Simulation summary

Crystal & Space group & experiment & Functional & Remark & Heat of formation [eV per atom] \\
\hline
NbPt$_2$SeTe$_5$ & P3m1 & - & MACE-MPA-0 (machine-learned potential) & doubtful: it includes the strain energy of another functional's geometry & -0.40 \\
CaZrCd$_4$Sb$_4$ & P2/m & - & PBE & doubtful: it includes the strain energy of another functional's geometry & -0.22 \\
Cr1 O6 Te1 & No. 99 & - & r²SCAN+rVV10 & - & -1.10 \\
Ga$_2$TeS & Ima2 & - & PBEsol & doubtful: it includes the strain energy of another functional's geometry & -0.31 \\
Mo$_4$ZrN$_5$ & Immm & - & PET-MAD-S 1.6 (machine-learned potential) & - & -0.57 \\
Co5Pd & R32 & - & SCAN & doubtful: it includes the strain energy of another functional's geometry & 0.03 \\
Y$_4$PO$_4$I & C2/m & - & PBEsol & - & -2.91 \\
Pb$_2$HfTiO$_6$ & Fm-3m & - & PBEsol & - & -2.52 \\
LuTaO$_4$ & P-4m2 & - & PBE & doubtful: it includes the strain energy of another functional's geometry & -3.06 \\
MnCoB$_8$ & P2/m & - & PBE & - & -0.17 \\
SrCa$_3$O$_4$ & R-3m & - & SevenNet-l3i5+D3(BJ) (machine-learned potential) & - & -3.03 \\
ZrSSe & P3m1 & - & PET-MAD-S 1.6+D3(BJ) (machine-learned potential) & - & -1.73 \\
Hf1 Nb1 O6 Sr2 & No. 123 & - & r²SCAN & - & -3.33 \\
V$_2$CO & R-3m & - & r²SCAN & doubtful: it includes the strain energy of another functional's geometry & -1.32 \\
TaNbMoP3 & R3 & - & r²SCAN & doubtful: it includes the strain energy of another functional's geometry & -0.92 \\
MgZnHfSiO$_6$ & R3 & - & MACE-MPA-0 (machine-learned potential) & - & -2.76 \\
Zr6AlSiC4 & P-6m2 & - & PW91 & doubtful: it includes the strain energy of another functional's geometry & -0.89 \\
CoGe & P6$_3$/mmc & - & PET-OMat-S (machine-learned potential) & - & -0.17 \\
Mn4SiGe3 & R3 & - & PBE & - & -0.19 \\
KNbO3 & Amm2 & formation enthalpy = -2.769 eV/atom (orthorhombic perovskite, powder, 298 K, oxide melt solution calorimetry with thermochemical cycle) & AM05 & doubtful: it includes the strain energy of another functional's geometry & -2.50 \\
SrCaF$_4$ & P4/nmm & - & PET-MAD-S 1.6 (machine-learned potential) & - & -4.26 \\
Hf3Zr4N7 & Immm & - & PET-MAD-S 1.6 (machine-learned potential) & - & -1.96 \\
Mo$_2$CSi & R-3m & - & r²SCAN & - & -0.06 \\
Sr2SnTiO6 & P4/mmm & - & PBE & - & -2.66 \\
Ni$_2$NF & P-4m2 & - & PBEsol & doubtful & -0.47 \\
ZnSiCl$_6$ & P3 & - & r²SCAN & - & -1.10 \\
Ga2NAs & Pmn21 & - & MACE-MPA-0 (machine-learned potential) & - & -0.19 \\
MgSn$_2$O$_5$ & Cmcm & - & MACE-MPA-0 (machine-learned potential) & - & -2.06 \\
Zr$_6$TiTe$_2$ & P-62m & - & SevenNet-0 (machine-learned potential) & - & -0.42 \\
CaLa2SnO6 & R-3 & - & SevenNet-l3i5 (machine-learned potential) & - & -2.83 \\
W$_2$Mo$_2$Ru$_3$Rh & Pm & - & PET-OMat-S (machine-learned potential) & - & 0.04 \\
Cd$_4$Pb$_2$S$_3$Se$_3$ & P3m1 & - & PBE & doubtful: it includes the strain energy of another functional's geometry & -0.55 \\